Calculated properties

We ran r2SCAN on MnNi12In3 (P4/mmm) and found that its DOS at EF is 0.63 per eV per atom. When In3 Zn1 (Pnma) is calculated with r2SCAN, the zz component of the Zn electric-field-gradient tensor in its principal axis system is 1.11 ×10²¹ V/m², the zinc electric field gradient (EFG) asymmetry parameter is 0.11, the abs(CQ) for Zn is 3.27 MHz and the highest nuclear quadrupole resonance frequency of zinc is 0.980 MHz. When Co3 Ti4 W1 (P4/mmm) is calculated with r2SCAN, the unscreened Drude plasma energy is 4.16 eV, the minimum unscreened plasma energy over polarizations is 3.16 eV, the energy of the lowest-lying plasmon is 14.91 eV, the solar energy absorption of an opaque layer is 43 %, the visible light transmittance of a 10 nm film is 19 % and the hyperbolic bandwidth is 0.00 eV. When NdGa (Cmcm) is calculated with r2SCAN, the ε2 at 3 eV excluding the intraband (Drude) term is 11 and the ε2 at 5 eV excluding the intraband (Drude) term is 12. When Ge1 O12 P3 Ta1 (R3c) is calculated with r2SCAN, the 4s orbital population per Ge atom (occupied states) is 0.5, the centre of gravity of the occupied Ge 4s states with respect to the top of the valence band is -9.98 eV, the 4p orbital population per Ge atom (occupied states) is 1.0, the centre of gravity of the occupied Ge 4p states with respect to the top of the valence band is -6.73 eV, the 5d orbital population per Ta atom (occupied states) is 2.3 and the centre of gravity of the occupied Ta 5d states with respect to the top of the valence band is -4.80 eV. We ran r2SCAN+rVV10 on Ag2 Br2 Cl1 Cs1 (Cmcm) and found that its 3p orbital population per Cl atom (occupied states) is 5.6 and its centre of gravity of the occupied Cl 3p states with respect to the top of the valence band is -2.57 eV. We ran r2SCAN on Cl1 Mo1 Na3 O4 (P4/nmm) and found that its shear elastic modulus is 23.7 GPa, its elastic modulus is 59.3 GPa, its transverse contraction ratio is 0.25, its D_calc is 2.98 g/cm³, its bulk modulus of elasticity is 39.5 GPa and its universal elastic anisotropy index is 0.07. When Ge3 Ir2 Mo1 (Pmc2_1) is calculated with r2SCAN, the spectral position of the reflectivity minimum is 470 nm and the reflectivity at the dip is 41 %. We ran r2SCAN on Ti3AuH3 (Pm-3n) and found that its perceptual lightness L* is 79, its CIELAB a* is -3, its CIELAB b* is 2 and its CIELAB chroma C* is 4. When arsenic pentafluoride (AsF5) (P6_3/mmc) is calculated with HSE06, the theoretical bandgap is 7.60 eV. We ran r2SCAN on Au4 Ba5 Pd1 (P4/mmm) and found that its ε2 at 0.5 eV excluding the intraband (Drude) term is 15, its ε2 at 0.75 eV excluding the intraband (Drude) term is 8.3, its ε2 at 1 eV excluding the intraband (Drude) term is 5.6, its ε2 at 1.25 eV excluding the intraband (Drude) term is 5.8, its ε2 at 1.5 eV excluding the intraband (Drude) term is 6.5 and its ε2 at 2 eV excluding the intraband (Drude) term is 9.2. When Al2 Au1 Pt1 Zr2 (P-6m2) is calculated with r2SCAN, the theoretical band gap including spin-orbit coupling is 0.00 eV. We ran r2SCAN on As2 Co2 Ni3 (Ibam) and found that its 3d orbital population per Co atom (occupied states) is 7.9, its barycentre of the filled part of the Co 3d band referenced to the Fermi energy is -2.15 eV, its 3d orbital population per Ni atom (occupied states) is 8.9, its barycentre of the filled part of the Ni 3d band referenced to the Fermi energy is -1.99 eV, its 4s orbital population per As atom (occupied states) is 1.6 and its barycentre of the filled part of the As 4s band referenced to the Fermi energy is -12.98 eV. When Ho2(CO3)(OH)4 (P2_1/c) is calculated with r2SCAN+rVV10, the 5d orbital population per Ho atom (occupied states) is 1.2, the centre of gravity of the occupied Ho 5d states with respect to the top of the valence band is -2.87 eV, the 1s orbital population per H atom (occupied states) is 0.3, the centre of gravity of the occupied H 1s states with respect to the top of the valence band is -5.08 eV, the 2p orbital population per C atom (occupied states) is 1.4 and the centre of gravity of the occupied C 2p states with respect to the top of the valence band is -5.67 eV. When SrBPO5 (P3121) is calculated with r2SCAN, the zz component of the Sr electric-field-gradient tensor in its principal axis system is -8.37 ×10²¹ V/m², the strontium electric field gradient (EFG) asymmetry parameter is 0.24, the abs(CQ) for Sr is 61.8 MHz, the highest nuclear quadrupole resonance frequency of strontium is 10.2 MHz, the zz component of the B electric-field-gradient tensor in its principal axis system is -0.87 ×10²¹ V/m² and the boron electric field gradient (EFG) asymmetry parameter is 0.91. When BaHf(PO4)2 (P-3) is calculated with r2SCAN, the mean atoms-in-molecules (AIM) charge on Ba is 1.72 e, the mean atoms-in-molecules (AIM) charge on Hf is 2.84 e, the mean atoms-in-molecules (AIM) charge on P is 3.90 e and the mean atoms-in-molecules (AIM) charge on O is -1.54 e. When O5 Pa1 Rb5 (C2/c) is calculated with r2SCAN, the Bader volume averaged over Rb sites is 26.8 Å3, the Bader volume averaged over Pa sites is 19.2 Å3 and the Bader volume averaged over O sites is 18.9 Å3. We ran r2SCAN on Co1 Ga2 Mn1 Pt2 Ti2 (P-4m2) and found that its 3d orbital population per Ti atom (occupied states) is 2.9, its barycentre of the filled part of the Ti 3d band referenced to the Fermi energy is -2.63 eV, its 3d orbital population per Mn atom (occupied states) is 5.7, its barycentre of the filled part of the Mn 3d band referenced to the Fermi energy is -2.61 eV, its 3d orbital population per Co atom (occupied states) is 7.8 and its barycentre of the filled part of the Co 3d band referenced to the Fermi energy is -2.69 eV. We ran r2SCAN on Cu1 Mn2 Ni1 Sb2 (R3m) (remark: metallic, and in good metals electrons carry most of the heat) and found that its B/G is 1.98, its longitudinal speed of sound is 4.79 km/s, its transverse acoustic velocity is 2.63 km/s, its average speed of sound is 2.93 km/s, its Debye temperature TD is 333 K and its theoretical minimum κL is 0.82 W/m·K. We ran r2SCAN on Ag7 Al2 Mg2 (Imm2) and found that its ε2 at 3 eV excluding the intraband (Drude) term is 9.3 and its ε2 at 5 eV excluding the intraband (Drude) term is 2.8. When Lu1 Mn1 Si1 (Pnma) is calculated with r2SCAN, the 3p orbital population per Si atom (occupied states) is 3.3 and the barycentre of the filled part of the Si 3p band referenced to the Fermi energy is -2.89 eV. We ran r2SCAN+rVV10 on As1 Sb1 Sr1 (Cmm2) and found that its perceptual lightness L* is 78, its CIELAB a* is -3, its CIELAB b* is 11 and its CIELAB chroma C* is 12. When N4 O1 Sr8 (F-43m) is calculated with r2SCAN+rVV10, the heat of formation is -1.02 eV per atom. We ran r2SCAN on In1 La1 Ni1 (P-62m) and found that its plasma frequency ωp is 3.17 eV, its root-mean-square Fermi velocity is 2.93 ×10⁵ m/s, its ρ0λ product is 16.7 ×10⁻¹⁶ Ω m², its minimum plasma frequency is 2.71 eV, its maximum Drude plasma frequency is 3.93 eV and its ρλ product along the best axis is 10.8 ×10⁻¹⁶ Ω m². When Ba2 Ce1 O6 Rh1 (Fm-3m) is calculated with HSE06, the largest unsigned sphere-projected magnetic moment among rhodium sites is 0.61 Bohr magnetons. We ran r2SCAN+rVV10 on CaLaCuSe3 (Pnma) and found that its 5d orbital population per La atom (occupied states) is 1.9, its 4f orbital population per La atom (occupied states) is 0.2, its centre of gravity of the occupied La 4f states with respect to the top of the valence band is -1.70 eV, its 3d orbital population per Cu atom (occupied states) is 9.7, its centre of gravity of the occupied Cu 3d states with respect to the top of the valence band is -2.11 eV and its 4p orbital population per Se atom (occupied states) is 4.9. We ran HSE06 on Sr2CaMoO6 (Fm-3m) and found that its theoretical minimum direct band gap is 3.49 eV and its theoretical band gap including spin-orbit coupling is 3.41 eV. Experiment gives Sr2CaMoO6 (P21/c) an optical gap of 2.7 eV (at room temperature, from the onset of optical absorption) and a band gap of 2.7 eV (powder, diffuse reflectance). We ran r2SCAN on Ag4 Al4 La3 (Immm) and found that its DOS at EF is 0.75 per eV per atom. We ran r2SCAN+U+rVV10 on Co(AsF6)2 (P-1) and found that its abs(CQ) for As is 25.4 MHz and its highest nuclear quadrupole resonance frequency of arsenic is 12.8 MHz. When Fe4 Mg1 Sn6 (I-42m) is calculated with r2SCAN, the V/N is 19.8 A^3/atom. We ran r2SCAN+U shifted to the HSE06 gap on TiW(PO4)3 (R3c) and found that its RI (long-wavelength limit) is 1.90, its optical dielectric constant is 3.62, its index of refraction at 589 nm is 2.09, its long-wavelength birefringence is 0.011, its optical anisotropy Δn (589 nm) is 0.180 and its direct optical absorption onset E_onset at 1 μm⁻¹ is 2.05 eV. We ran r2SCAN on Al2 Pd6 Sr3 (Im-3m) and found that its abs(CQ) for Pd is 175 MHz, its highest nuclear quadrupole resonance frequency of palladium is 51.1 MHz, its zz component of the Al electric-field-gradient tensor in its principal axis system is 3.52 ×10²¹ V/m², its aluminum electric field gradient (EFG) asymmetry parameter is 0.00, its abs(CQ) for Al is 12.5 MHz and its highest nuclear quadrupole resonance frequency of aluminum is 3.74 MHz.